First-principles data

InAl2P3 (Cmc21) (-2.25% biaxial strain in the (001) plane) was studied in CHGNet 0.3.0 (machine-learned potential), where its volume per atom equals 21.9 Å^3/atom. Within r2SCAN+D4, CaBaO4 (P21/c) is found to have a volume per atom of 15.0 Å^3/atom. Within PBEsol, cubic SrZrO3 (Pm-3m) (+3% biaxial strain in the (111) plane) is found to have a volume per atom of 14.6 Å^3/atom. As measured, unstrained SrZrO3 (Pnma) has a volume of 13.79 Å³/atom (diffraction). cubic HfO2 (Fm-3m) was studied in r²SCAN, where its volume per atom equals 10.6 Å^3/atom. In the lab, it shows a volume of 11.15 Å³/atom (diffraction).